First-principles data

a fit to the RPA's screening (on r2SCAN's bands) run on Ba2ZnSe3 (No. 62) finished: screening parameter μ = 1.21 Å⁻¹
the Bethe-Salpeter equation for an X-ray absorption spectrum (on r2SCAN's bands) run on (NO)(BF4) (nitrosonium tetrafluoroborate) (No. 5) finished: X-ray absorption cross section at the first maximum of the nitrogen K edge from the Bethe–Salpeter equation = 10.481 Mb
r2SCAN+rVV10 run on CsNaHfSe3 (No. 63) finished: ρ = 4.98 g/cm3, E_coh per atom = 4.32 eV atom⁻¹
r2SCAN meta-GGA run on KZnAs (P63/mmc) finished: cell volume per atom = 26.2 A^3/atom; vs measured: volume = 26.43 Å³/atom (diffraction)
r2SCAN meta-GGA run on kyawthuite (bismuth antimonate) (No. 15) finished: high-frequency relative permittivity = 4.95, lowest optical phonon frequency ω_opt(Γ) = 59 cm^-1, highest zone-centre vibrational frequency including the LO shift = 774 cm^-1
r2SCAN meta-GGA run on Rb2Ni3Se4 (No. 69) finished: theoretical smallest direct band-gap energy Eg,dir = 0.89 eV
r2SCAN+rVV10 run on GaSbCl (P-3m1) finished: ρ = 4.00 g/cm3, E_coh per atom = 3.00 eV atom⁻¹
r2SCAN meta-GGA run on B2 PdBe (Pm-3m) finished: ΔHf = -0.56 eV atom⁻¹
r2SCAN meta-GGA run on NH4In2I3 (No. 38) finished: electronic contribution to the dielectric constant from r2SCAN = 5.64
r2SCAN+rVV10 run on Li4LaAsI4 (No. 139) finished: minimum energy separation to the next conduction band for states near the CBM = 0.24 eV, minimum VB1–VB2 splitting over states near the VBM = 0.00 eV, absolute CBM offset between spin channels = 0.00 eV, splitting between the spin-up and spin-down valence band maxima = 0.00 eV, average in-plane electron effective mass = 0.16 m₀
r2SCAN meta-GGA run on InS (indium monosulfide) (No. 58) finished: me* = 0.39 m₀; vs measured: electron mass = 0.4 m_e (orthorhombic)
DD-r2SCANH with spin-orbit coupling run on CaAl2Te4 (I-4) finished: smallest vertical gap relative to the band gap Eg, both from DD-r2SCANH = 0.14 eV
a learned potential, which relaxed it where DFT didn't run on ZrBeC (P-6m2) finished: MLIP equilibrium volume V0 = 10.25 A^3/atom, ΔEf (MLIP-only relaxation) = -0.707 eV atom⁻¹, distance to the convex hull for the structure optimised solely with a machine-learnt potential = 19 meV/atom
r2SCAN+rVV10 run on YZnSi (No. 187) finished: E_hull (compound itself excluded from the hull) = -41 meV/atom, total density of states (TDOS) at EF = 0.38 per eV per atom
r2SCAN+rVV10 run on InSb (indium antimonide) finished: magnetic moment per atom = 0.00 Bohr magnetons per atom
r2SCAN meta-GGA run on YCu2Si2 (No. 139) finished: ρ = 5.80 g/cm3, E_hull (compound itself excluded from the hull) = -99 meV/atom, total density of states (TDOS) at EF = 0.22 per eV per atom
r2SCAN meta-GGA run on Hg4HfCl6 (C2/m) finished: magnetic moment per atom = 0.00 Bohr magnetons per atom
rev-vdW-DF2 run on TaHS2 (No. 194) finished: magnetic moment per atom = 0.00 Bohr magnetons per atom
HSE06 hybrid DFT run on BiTiSbO6 (No. 163) (remark: without LO-TO splitting) finished: highest phonon wavenumber at q = 0 (without LO–TO splitting) = 712 cm^-1
HSE06 hybrid DFT run on Na4Ag2Se3 (Immm) finished: cell volume per atom = 27.1 A^3/atom
r2SCAN meta-GGA run on Pd2AgH2 (P-3m1) finished: α²F-weighted log-average phonon energy from r2SCAN = 22.7 meV, London magnetic penetration depth of the defect-free crystal from r2SCAN = 35 nm, ξ0 (clean limit, r2SCAN) = 802 nm, relative width of the superconducting gap distribution on the Fermi surface (r2SCAN functional) = 92 %, λ⟨ω²⟩ (r2SCAN) = 1795 meV²
DFT (PBEsol) run on BaB2C5 (No. 5) finished: theoretical smallest direct band-gap energy Eg,dir = 0.58 eV
HSE06 hybrid DFT run on InGaO3 (No. 160) finished: theoretical smallest direct band-gap energy Eg,dir = 3.34 eV, ρ = 6.73 g/cm3, E_hull (compound itself excluded from the hull) = 14 meV/atom; vs measured: InGaO3 (β-Ga2O3 type, C2/m): band gap = 3.3 eV (approximate)
r2SCAN meta-GGA run on Lu2Ni2Sn (No. 71) finished: cell volume per atom = 18.6 A^3/atom
r2SCAN meta-GGA run on KAg2TaS4 (I-42m) finished: cell volume per atom = 25.1 A^3/atom
rev-vdW-DF2 run on Li3Pd2Pt (P-6m2) finished: ΔHf = -0.49 eV atom⁻¹
r2SCAN+rVV10 run on Na2Be3Al2F14 (P1) finished: cell volume per atom = 12.7 A^3/atom
r2SCAN meta-GGA run on SrGaSiH (P3m1), temperature: 600, doping: 20 finished: PF(best axis)/PF(polycrystal) for electron doping = 1.30
the Bethe-Salpeter equation (on r2SCAN's bands) run on ThNF (thorium nitride fluoride) (No. 166) finished: Bethe-Salpeter binding energy Eb of the first singlet exciton = 0.520 eV, ΔEST = 51.0 meV
r2SCAN+rVV10 run on RbPd2Se3 (No. 164) finished: ΔHf = -0.68 eV atom⁻¹
phonons alone in PBEsol, at 300 K run on Ca3N (No. 164) finished: electron mean free path λ (300 K) = 31.7 nm
HSE06 hybrid DFT run on Li3AgMoO5 (No. 9) finished: theoretical E_gap = 3.16 eV